Computed values

| crystal | symmetry | case | measured | method | remark | result |
|---|---|---|---|---|---|---|
| Zr3Au | P4/mmm | Ni substituting for Au, 1 in 8 | - | HSE06 | - | density of states within about 0.4 eV of the Fermi level 0.662 states/eV per atom |
| Mn3CdGe2 | P6/mmm | - | - | HSE06 | - | volume 19.4 Å³ per atom |
| MnFePdNi | P3m1 | Pt substituting for Ni, 11.1% Pt | - | PBEsol | doubtful | lattice constant a 2.572 Å; lattice constant c 8.184 Å; mean distance from the doped site to its 12 nearest neighbours 2.604 Å; change in volume per atom 1.349 % |
| RuO2 | P42/mnm | Mn substituting for Ru, 1 in 8 | - | PBEsol | doubtful | net spin moment of the cell 1.479 μB |
| MnCo2Ge | Fm-3m | - | ordered moment 3.25 μB (for Mn, XMCD) | PBEsol | - | density of states within about 0.4 eV of the Fermi level 0.404 states/eV per atom; spin polarisation near the Fermi level 58.85 %; largest spin moment on one atom 2.998 μB; magnetocrystalline anisotropy (positive for an easy axis) 0.000 meV/atom; magnetocrystalline anisotropy per volume (positive for an easy axis) 0.000 MJ/m³; orbital moment of the most magnetic element 0.016 μB |
| Pt7Au2 | P-31m | - | - | EAM (force field) | without LO-TO splitting | top optical phonon 142 cm⁻¹ |
| La2AuAl7 | P4mm | Pb substituting for Al (site 2 of 5), 1 in 28 | - | PBEsol | - | substitution energy 0.95 eV |
| Zn4ScLa3 (110) | #123 | slab thickness = 4.9 Å | - | r2SCAN | - | work function 3.00 eV |
| Ga9Pt2Ca3 | #12 | neutral missing Ga atom (5-fold site), 28-atom host supercell, chemical potentials taken from the elemental phases | - | rev-vdW-DF2 | doubtful: it includes the strain energy of another functional's geometry | defect formation energy 1.12 eV |
| Ti2NbC3 (10-10) | #164 | slab thickness = 13.3 Å | - | r2SCAN | - | mean distance to the nearest neighbour 2.102 Å; distance between the film's outermost nuclei 12.22 Å; shortest distance between two atoms 1.996 Å |
| TaRh6Pt5 | Cmmm | - | - | PBEsol | - | elastic Debye temperature 390.4 K |
| SnGa2Au5La | #123 | Cu-for-Ga substitution, substituted fraction x = 1/8 | - | MACE-MPA-0 (machine-learned potential) | - | substitution energy 0.61 eV |
| GST124 (GeSb2Te4) | #160 | Pb-for-Ge substitution, substituted fraction x = 1/4 | - | HISS | - | calculated widest gap near the Fermi level 0.368 eV; calculated gap between filled and empty levels 0.368 eV |
| ZrCrAlC | P-6m2 | (11-20) surface, 7.7 Å film | - | BEEF-vdW | doubtful: it includes the strain energy of another functional's geometry | surface energy 1.84 J/m² |
| Ni2PtF8 | - | (001) film, about 8 Å thick (on the ordered crystal's own axes), with H for the outermost F | - | HISS | - | ionization potential 8.80 eV |
| TiTl2LiCl6 (10-10) | #164 | slab thickness = 11.9 Å | - | HSE06 | - | electron affinity 3.19 eV |